At the r2SCAN+D3(BJ) level, RuTaVW (space group P4mm, tetragonal) (-3% uniaxial strain along [110]) shows a volume of 15 Å3/atom.
At the DFT-PBEsol level, nisbite (NiSb2) shows a volume of 21 Å3/atom. Measurements on it find a volume of 19.00 Å³/atom (diffraction).